First-principles data

monoclinic Ag2HgSiSeTe3 (space group Cm); HSE06 hybrid DFT; theoretical smallest direct gap: 0.852 eV
rhombohedral CaBi2S4 (space group R-3m); HSE06+D3; theoretical smallest direct gap: 1.999 eV
(010)-oriented monoclinic Zn5SSe2Te2 surface (space group Cm), slab thickness = 4.1 Å; SOGGA; theoretical smallest direct gap: 2.498 eV
(11-20)-oriented trigonal In2Ga2AsSb3 surface (space group P3m1), slab thickness = 6.6 Å; DFT (PBEsol); theoretical smallest direct gap: 0.521 eV
(111)-oriented antifluorite Mg2C surface, slab thickness = 15.7 Å; LDA (VWN); theoretical smallest direct gap: 0.902 eV
trigonal SrZnO2 (space group P3121); HSE06 hybrid DFT; theoretical smallest direct gap: 3.865 eV; vs lab value: SrZnO2 (Pnma): band gap = 3.95 eV (nanostructure, optical absorption edge)
(11-20)-oriented trigonal Ga2PSb surface (space group P3m1), slab thickness = 4.1 Å; HSE06 hybrid DFT; theoretical smallest direct gap: 2.305 eV
ScInZnSe3 (space group Cmcm), (110) surface, 3.7 Å film; HSE06 hybrid DFT; theoretical smallest direct gap: 2.254 eV
(11-20)-oriented rhombohedral BaThSb2 surface (space group R-3m), slab thickness = 4.6 Å; HISS; theoretical smallest direct gap: 1.824 eV
Hf2Zr3Se7Te3 (space group Cm); HSE06+D3(BJ); theoretical smallest direct gap: 0.353 eV
orthorhombic CdHg2SeTe2 (space group Imm2); HISS+SOC; theoretical smallest direct gap: 0.280 eV
(0001)-oriented rhombohedral La2O3 surface (space group R-3c), slab thickness = 5.1 Å; HSE06 hybrid DFT; theoretical smallest direct gap: 3.343 eV; vs lab value: La2O3 (C-form, Ia-3): optical gap = 5.6 eV (film, onset of strong absorption, UV absorption edge)